Simulation summary

| Formula | Symmetry | Method | Result | experimental value |
|---|---|---|---|---|
| MgTa2C3 | Immm | r2SCAN meta-GGA | theoretical electronic band gap 0.00 eV | - |
| PdZn3 | I4/mmm | r2SCAN meta-GGA | volume per atom 13.9 Å³/atom | - |
| Hg(SCN)Cl | Pnma | r2SCAN+D4 | volume per atom 21.6 Å³/atom | - |
| CsCu2Br3 | Cmcm | r2SCAN meta-GGA | formation energy from the elements -0.94 eV/atom | - |
| Hg2TeBr3 | C2/m | r2SCAN+rVV10 | formation energy from the elements -0.38 eV/atom | - |
| Tl2AuInS4 | I4/mcm | HSEsol | theoretical minimum direct band gap 1.31 eV; theoretical band gap in the presence of spin-orbit coupling 0.52 eV; theoretical density 7.13 g/cm³; signed distance to the hull of all other phases (positive above) 51 meV/atom | - |
| Na2Cd2O3 | I41md | r2SCAN meta-GGA | volume per atom 15.3 Å³/atom | - |
| Ba2BiCuO6 | Fm-3m | r2SCAN meta-GGA | magnetic moment per atom 0.00 μ_B/atom | - |
| LuTaO4 | P21212 | r2SCANh | theoretical electronic band gap 4.57 eV | - |
| LiBa2ReN4 | P21/m | r2SCAN meta-GGA | volume per atom 17.3 Å³/atom | - |
| ScMn4P2 | P42/mnm | r2SCAN meta-GGA | theoretical density 5.73 g/cm³; signed distance to the hull of all other phases (positive above) 40 meV/atom; E_coh 4.09 eV/atom; D(E_F) 0.52 per eV per atom | - |
| NaTa3BS4 | Pm | r2SCAN meta-GGA | formation energy from the elements -1.24 eV/atom | - |
| Sr2CoO2Br2 | I4/mmm | r2SCAN+U+rVV10 | maximum local moment m_max 2.48 μ_B; magnetisation μ_0M 0.00 T; energy of the lowest non-ferromagnetic order relative to the ferromagnetic state -96 meV per magnetic atom | - |
| BaAs | Pnma | DFT (PBE) | formation energy from the elements -0.98 eV/atom | - |
| Cu2MgSe2 | P-3m1 | r2SCANh | volume per atom 17.8 Å³/atom | - |
| Pb3O2S | I4/mmm | r2SCAN meta-GGA | theoretical density 6.07 g/cm³; signed distance to the hull of all other phases (positive above) 185 meV/atom; E_coh 3.72 eV/atom | - |
| pyrochlore gadolinium titanate | - | r2SCAN+U | formation energy from the elements -3.62 eV/atom | formation enthalpy = -3823 kJ/mol (high-temperature oxide melt solution calorimetry) |
| NaAlS2 | I-4m2 | r2SCANh | volume per atom 20.2 Å³/atom | - |
| Na2RuNbO6 | R-3 | r2SCAN+rVV10 | theoretical density 4.53 g/cm³; signed distance to the hull of all other phases (positive above) 7 meV/atom; E_coh 5.38 eV/atom | - |
| RuGa3 | P42/mnm | r2SCAN meta-GGA | formation energy from the elements -0.40 eV/atom | - |
| B3 calcium monoselenide | - | r2SCAN meta-GGA | theoretical density 2.80 g/cm³; E_coh 4.32 eV/atom | CaSe (B1, Fm-3m): density = 3.77 g/cm³; CaSe (Fm-3m): cohesive energy = 185 kcal/mol |
| NiO2 (nickel(IV) oxide) | Pa-3 | r2SCAN+rVV10 | maximum local moment m_max 1.59 μ_B; magnetisation μ_0M 0.00 T; energy of the lowest non-ferromagnetic order relative to the ferromagnetic state -28.7 meV per magnetic atom | - |
| Sc2V7O10 | P1 | r2SCAN+U | theoretical density 5.01 g/cm³; signed distance to the hull of all other phases (positive above) 23 meV/atom | - |
| Cr2SiB2 | Pmmn | r2SCAN meta-GGA | maximum local moment m_max 1.15 μ_B; magnetisation μ_0M 0.00 T; abs(P(E_F)) 0.0 %; energy of the lowest non-ferromagnetic order relative to the ferromagnetic state -36 meV per magnetic atom | - |